Calculated properties

* spinel CdIn2O4 (Fd-3m), -2% biaxial strain in the (110) plane: RPBE calculated band gap 0.88 eV
* SnSi2C3 (#186): DFT-PBEsol bulk modulus 184 GPa
* CdZnTe2 (#115): r²SCAN+D3(BJ)-ATM volume 31.3 Å³ per atom
* WTe2, sheet: DFT (LDA) calculated smallest direct gap 1.243 eV
* InLiO2 (#141), +2.4% equibiaxial strain in (001): DFT-PBEsol energy relative to the unstrained cell 7.875 meV/atom, mean in-plane stress, positive in tension 4.819 GPa
* Ga2AlN3 (#156): DFT-HSE06 calculated smallest direct gap 3.427 eV [experiment: Ga2AlN3 (alloy, P63mc): band gap 4.09 eV (film, photoluminescence peak)]
* ScAgO2 (#156): HSE06+D3(BJ) calculated band gap 1.95 eV [experiment: ScAgO2 (R-3m): optical gap 3.8 eV (powder, diffuse reflectance)]
* Ta2ZrHfSe8 (#10), +3% equibiaxial strain in (001): rev-vdW-DF2 volume 24.3 Å³ per atom
* AlLaH6 (#166): DFT-PBEsol lowest optical phonon at the zone centre (negative if imaginary) -236.5 cm⁻¹
* CdHgZnSe3 (Imm2), on the lattice of CdHgZnS3: revTPSS calculated band gap 0.63 eV
* Al2GaAs3 (#156), +1% equibiaxial strain in (0001): DFT-r2SCAN energy relative to the unstrained cell 2.411 meV/atom, mean in-plane stress, positive in tension 1.663 GPa
* cubic TiPbO3, relaxed from Pm-3m: DFT-PBEsol volume 12.0 Å³ per atom [experiment: TiPbO3 (P4mm): volume 12.63 Å³/atom (diffraction)]
* ZrSe2 (#14): r²SCAN+D3(BJ) shear modulus (Hill average) 35.15 GPa, Young's modulus (Hill average) 88.30 GPa, Poisson's ratio (Hill average) 0.256, longitudinal speed of sound in a polycrystal 4.249 km/s, transverse speed of sound in a polycrystal 2.433 km/s
* Nb2S3Se (#156): PBE+D3(BJ) density of states within about 0.2 eV of the Fermi level 0.884 states/eV per atom
* Sn3N4 (#220): DFT-PBE (remark: doubtful: the gap is so narrow that the bands may be inverted) hole mass (harmonic mean over directions) 1.925 m_e
* Li2K2OI2 (#139): SevenNet-0 (machine-learned potential) lowest optical phonon at the zone centre (negative if imaginary) -67.96 cm⁻¹